First-principles data

crystal, symmetry, system, theory, theoretical E_g (direct) [eV], measured
InGaAlP3, "P3m1, #156", -, HSE06@PBE, 1.917, -
InGaN2, "P3m1, #156", at a pressure of 6 GPa, PBE0@PBE, 2.167, "In0.5Ga0.5N (alloy, wurtzite, P63mc): band gap = 1.75 eV (film, 295 K, optical absorption)"